tetragonal MoWNbSi₆ (space group I4mm) was studied in PET-OMat-S (machine-learned potential), where its volume equals 14 Å³/atom. Within DFT (r2SCAN), cubic perovskite ZrBaO₃ (+2.25% strain along the [001] axis, no transverse cell relaxation) is found to have an energy relative to the unstrained cell of 6.569 meV/atom and a uniaxial stress, positive in tension of 6.429 GPa. trigonal ordered Sc₀.₅Al₀.₅N (space group P3m1) was studied in DFT (PBE), where its calculated smallest direct gap equals 3.128 eV. Within DFT (PBEsol), monoclinic ordered Zn₀.₇₅Hg₀.₂₅Se (space group Pm) is found to have a density of 6.210 g/cm³, a mean distance to the nearest neighbour of 2.461 Å, a lattice constant a of 6.677 Å, a lattice constant b of 4.048 Å, a lattice constant c of 7.049 Å and a β of the conventional cell of 90.05 °. Experimentally, Mg0.5Zn0.5O (alloy, P63mc) has a band gap of 4.5 eV (film). tetragonal ordered Mg₀.₅Zn₀.₅O (space group P4/mmm) (+3% (001) biaxial strain) was studied in GW (G₀W₀@PBE), where its calculated smallest direct gap equals 3.698 eV. As measured, Mg2As2O7 (C2/m) has a = 6.567, b = 8.524, c = 4.739 Å (X-ray diffraction, on the paper's own axes). As measured, unstrained Mg2As2O7 (thortveitite type, C2/m) has a density of 3.982 g/cm³ (directly measured density). Within DFT (PBE), thortveitite-type Mg₂As₂O₇ (space group C2/m) (-1% (001) biaxial strain) is found to have a lattice constant a of 6.548 Å, a lattice constant b of 8.588 Å, a lattice constant c of 4.875 Å, a density of 3.856 g/cm³, a mean distance to the nearest neighbour of 1.774 Å and a shortest distance from Mg to its first shell of neighbours of 2.059 Å. Experiment gives unstrained CuPr2O4 (I4/mmm) a volume of 13.69 Å³/atom (diffraction). T′-CuPr₂O₄ (-1% (001) biaxial strain) was studied in MACE-MPA-0 (machine-learned potential), where its volume equals 14 Å³/atom. orthorhombic ordered Al₀.₇₅Ga₀.₂₅Sb₀.₅As₀.₅ (space group Fmm2) was studied in LAK, where its hole mass (harmonic mean over directions) equals 0.196 m_e. orthorhombic ordered Sc₀.₅Ga₀.₅N (space group Pna2₁) was studied in DFT (PBE), where its volume equals 13 Å³/atom. Within DFT (PBEsol), ThIr2Si2 (space group P4/nmm) (+3% biaxial strain in the (001) plane, other dimensions held) (remark: without LO-TO splitting) is found to have a highest zone-center phonon of 405 cm-1. Within PBE+D3(BJ), rhombohedral ordered BiSbSe₁.₅Te₁.₅ (space group R3m) (-2% strain applied along the [1-100] axis) is found to have a volume of 30 Å³/atom. orthorhombic MnScSr₂O₅F (space group Pmmm) was studied in HSEsol (remark: not the ground state), where its magnetic moment equals 0.3 μB/atom.